Simulation summary

- FeRuS₄ (space group No. 10), (010) biaxial strain, ε = +1.5%: GW (G₀W₀@PBEsol) theoretical band gap 0.55 eV
- 21R-carborundum, +4.5% uniaxial strain parallel to [0001]: PBEsol lattice constant a 3.070 Å, lattice constant c 55.27 Å, density 3.098 g/cm³, mean distance to the nearest neighbour 1.897 Å, shortest distance from Si to its first shell of neighbours 1.896 Å, longest distance from Si to its first shell of neighbours 1.962 Å; vs experiment: unstrained SiC (21R, R3m): a = 3.08, c = 52.89 Å; unstrained SiC (moissanite, P63mc): density 3.22 g/cm³ (single crystal)
- Ag₃InO₂ (space group No. 166): PBEsol density of states within about 0.2 eV of the Fermi level 0.146 states/eV per atom
- Li₂ScTa (space group No. 25), +0.75% uniaxial strain parallel to [100]: vdW-DF2 mean Fermi velocity 2.838 10⁵ m/s, energy relative to the unstrained cell 0.354 meV/atom, uniaxial stress, positive in tension 0.626 GPa
- tetragonal AgI (space group P4/nmm), +3% biaxial strain in the (001) plane: PBE+D3 theoretical smallest direct gap 1.324 eV; vs experiment: unstrained AgI (P63mc): band gap 2.8 eV
- GaLiLu₄S₈ (space group No. 216): PBEsol hole mass (harmonic mean over directions) 0.460 m_e
- kesterite copper zinc tin sulphide: PBE formation energy -0.46 eV/atom; vs experiment: formation enthalpy -468 kJ/mol, or -0.606 eV per atom (at 298 K, by reaction calorimetry from simple sulphides)
- GaO₃Sc (space group No. 148), ordered R-3 structure with 38% unlike-atom pairs: PBEsol energy relative to the R3c order -0.764 meV/atom
- WHfSe2Te2 (space group P-6m2), +1% uniaxial strain along [11-20]: r2SCAN+D3(BJ) volume 24.9 Å³/atom
- gray tin (elemental tin): revPBE density of states within about 0.2 eV of the Fermi level 0.043 states/eV per atom
- Co-åkermanite (Ca₂CoO₇Si₂), ↑↓↑↓ spin stacking of (100) planes: LDA (remark: doubtful: it includes the strain energy of another functional's geometry) energy relative to the ferromagnetic start -19.20 meV per Co atom
- O₆PbSrTi₂ (space group No. 123), shear strain of +4.5% between the [110] and [001] directions: PBE mean distance to the nearest neighbour 2.109 Å, shortest distance from Pb to its first shell of neighbours 2.769 Å, longest distance from Pb to its first shell of neighbours 2.890 Å
- scandium orthoaluminate (space group No. 146): HSE06 theoretical band gap 6.34 eV
- Hf₃S₈Zr (space group No. 12), +2% uniaxial strain parallel to [001]: rev-vdW-DF2 (remark: doubtful) mean electron effective mass 0.56 m_e
- Ba₂NbS₆Ti (space group No. 164), [1-100] axis strained by -2.4%, remaining dimensions unchanged: PBEsol energy relative to the unstrained cell 4.302 meV/atom, uniaxial stress, positive in tension -2.462 GPa
- CdMg₃Ni₂Te₆ (space group No. 6): PBE volume 30.8 Å³/atom
- C15 Pd₂Sr: r²SCAN volume 20.3 Å³/atom; vs experiment: volume 19.97 Å³/atom (diffraction)
- lithium monoboride (space group No. 194), shear strain of +2.25% between the [0001] and [1-100] directions: PBE density of states within about 0.2 eV of the Fermi level 0.141 states/eV per atom, energy relative to the unstrained cell 0.129 meV/atom, shear stress 0.159 GPa
- AlAs₃Ga₃Sb (space group No. 38): PBEsol volume 24.2 Å³/atom
- FeLa₂O₆Sc (space group No. 148), at a pressure of 5 GPa: PBEsol net magnetic moment 0.10 μB/atom
- AlGaNSb (space group No. 25): PBEsol formation energy -0.17 eV/atom
- AlFe₂W (space group No. 225): PBE (remark: not the ground state) net magnetic moment 0.22 μB/atom
- AgCl₂Na (space group No. 123): HSE06@PBE theoretical band gap 2.80 eV
- C₄Ge₃Si (space group No. 215), (111) biaxial strain, ε = -1.5%: HSE06@PBE theoretical smallest direct gap 2.458 eV